First-principles data

| formula | space group | case | theory | remark | volume [Å³/atom] | experimental value |
|---|---|---|---|---|---|---|
| Sc₅Ge₃ | P6₃/mcm | - | PET-OMat (a learned potential that was trained on PBE), at its own relaxed structure and not DFT's | - | 20.3 | - |
| marcasite-type OsAs₂ | - | - | revTPSS | - | 16.8 | volume = 16.66 Å³/atom (298 K, diffraction) |
| L12 TiRh₃ | - | - | r²SCAN+rVV10 | - | 13.8 | volume = 13.96 Å³/atom (diffraction) |
| Hf₃Si₂ | P4/mbm | - | optB86b-vdW | - | 17.8 | - |
| Heusler Co2FeGe | Fm-3m | - | LDA | - | 10.8 | - |
| SrB4O7 | Pmn21 | - | vdW-DF-cx | - | 8.4 | volume = 8.42 Å³/atom (diffraction) |
| HoAu₂ | I4/mmm | - | HSE06 | - | 20.5 | volume = 20.15 Å³/atom (diffraction) |
| PGO (Pb₅Ge₃O₁₁) | P3 | - | optB86b-vdW | - | 17.2 | volume = 16.95 Å³/atom (298 K, diffraction) |
| B20 RuGe | - | - | PBEsol | - | 14.1 | - |
| RuSe2 | Pa-3 | - | vdW-DF2 | - | 20.1 | volume = 17.41 Å³/atom (diffraction) |
| Zr₂InC MAX phase | - | - | revPBE+D3 | - | 17.7 | - |
| B1 rubidium fluoride | - | based on the r2SCAN crystal structure | AFQMC | in a supercell of 8 atoms, carried to the infinite crystal by the RPA | 22.1 | volume = 22.43 Å³/atom (diffraction) |
| δ-TiH2 | Fm-3m | - | RPBE | - | 7.4 | volume = 7.25 Å³/atom (diffraction) |
| MgCu2-type CePt₂ | - | - | PBE | - | 19.5 | - |
| cubic dithallium dicadmium sulfate | - | - | HSE06+D3 | D3 may have made this false | 15.2 | volume = 14.89 Å³/atom (295 K, diffraction) |
| zirconium dodecaboride (ZrB₁₂) | Fm3̄m | - | LDA | - | 7.5 | volume = 7.81 Å³/atom (140 K, diffraction) |
| BaFe₂Se₃ | Pnma | - | vdW-DF2 | - | 27.7 | volume = 25.21 Å³/atom (300 K, diffraction) |
| Ni₂ZrAl | Fm3̄m | - | HSE06 | - | 14.1 | - |
| hexagonal MnPtGa | P63/mmc | - | PBE | - | 15.1 | volume = 15.08 Å³/atom (diffraction) |
| C15 ZrZn₂ | - | - | LAK | - | 17.4 | volume = 16.86 Å³/atom (diffraction) |
| NaBa₂Cu₃S₅ | C2/m | - | HSEsol | - | 20.7 | volume = 21.12 Å³/atom (150 K, diffraction) |
| nickel sulphate (NiSO₄) | Cmcm | - | r²SCAN+D3 | - | 10.5 | volume = 10.68 Å³/atom (diffraction) |
| HoAu₃ | Pmmn | - | PBEsol | - | 18.9 | volume = 19.13 Å³/atom (diffraction) |
| RhPb | P6/mmm | - | MS2 | - | 20.5 | volume = 20.61 Å³/atom (diffraction) |
| aragonite (calcium carbonate) | - | - | revPBE+D3 | - | 11.4 | volume = 11.35 Å³/atom (diffraction) |
| Bi₂CdS₄ | C2/m | - | SCAN | - | 24.9 | - |
| beta-tungsten oxide (W₁₀O₂₉) | - | - | BLYP | - | 14.5 | volume = 13.67 Å³/atom (diffraction) |
| CsErZnSe3 | Cmcm | - | r²SCAN0 | - | 29.9 | volume = 29.45 Å³/atom (153 K, diffraction) |
| alpha-dibismuth trimolybdenum dodecaoxide | - | - | B3LYP | - | 15.2 | volume = 13.99 Å³/atom (diffraction) |
| 1T-ZrS2 | P-3m1 | - | PBE | - | 26.5 | - |
| Rb₂Cu₂TiS₄ | P4₂/mcm | - | optB86b-vdW | - | 22.6 | volume = 22.95 Å³/atom (153 K, diffraction) |
| Cs2HgCl4 | Pnma | - | revPBE | - | 44.4 | volume = 35.76 Å³/atom (295 K, diffraction) |